{"compound": "C6 Si5 Sn1", "space_group": "P3m1", "system": "point defect Ga_Si (site 1 of 5), 1 out of 15", "method": "RPBE", "remark": "doubtful", "total spin moment per cell [μB]": 0.169, "highest spin moment of any atom [μB]": 0.041}
{"compound": "Pb1 S1 Se1 Sn1", "space_group": "R3m", "system": "(11-20) face, film thickness 4.2 Å", "method": "MACE-MPA-0 (machine-learned potential)", "E_surf [J m-2]": 0.11}
{"compound": "Lu1 Ru2 Si2", "space_group": "I4/mmm", "method": "DFT (PBE)", "mean atomic volume [A^3/atom]": 16.4, "measured": "volume = 16.06 Å³/atom (diffraction)"}
{"compound": "C2 Nb1 Ta1", "space_group": "P-6m2", "method": "DFT (PBE)", "remark": "without LO-TO splitting", "ω_max(Γ) [cm⁻¹]": 674}
{"compound": "Al6 Mo1 Nb1", "space_group": "P4/mmm", "method": "PW91", "remark": "doubtful", "electronic density of states near the Fermi level (within about 0.4 eV) [states/eV per atom]": 0.387}
{"compound": "SrZn2Sb2", "space_group": "P-3m1", "system": "(10-11) surface, 10.4 Å film", "method": "DFT (PBEsol)", "mean distance to the closest neighbouring atom [Å]": 2.763, "distance between the top and bottom atomic planes of the slab [Å]": 10.22, "minimum nearest-neighbour distance [Å]": 2.572}
{"compound": "H1 I1 Ni1", "space_group": "P6₃/mmc", "system": "(11-20) face, film thickness 6.6 Å", "method": "vdW-DF", "remark": "doubtful", "electronic density of states near the Fermi level (within about 0.2 eV) [states/eV per atom]": 0.442}
{"compound": "chalcopyrite LiInS₂", "system": "point defect Sb_S, with 6.25% antimony", "method": "HSE06@PBE", "theoretical HOMO-LUMO gap [eV]": 1.025, "total spin moment per cell [μB]": 1, "highest spin moment of any atom [μB]": 0.285}
{"compound": "chalcopyrite LiInTe₂", "space_group": "I-42d", "system": "(110) face, film thickness 13.8 Å", "method": "DFT (PBEsol)", "remark": "doubtful: it includes the strain energy of another functional's geometry", "E_surf [J m-2]": 0.33}
{"compound": "trigonal BaSi₂", "system": "point defect La_Ba, 1 out of 9", "method": "DFT (PBE)", "electronic density of states near the Fermi level (within about 0.4 eV) [states/eV per atom]": 0.354}
{"compound": "Si4 Ta1 Ti1", "space_group": "P2₁/m", "method": "DFT-LDA", "minimum nearest-neighbour distance [Å]": 2.399}
{"compound": "Ir1 P1 Sr1", "space_group": "P2₁3", "system": "point defect V_P⁰, 24-atom supercell, referenced to the pure elements", "method": "DFT (PBEsol)", "defect formation enthalpy ΔH_f [eV]": 4.53}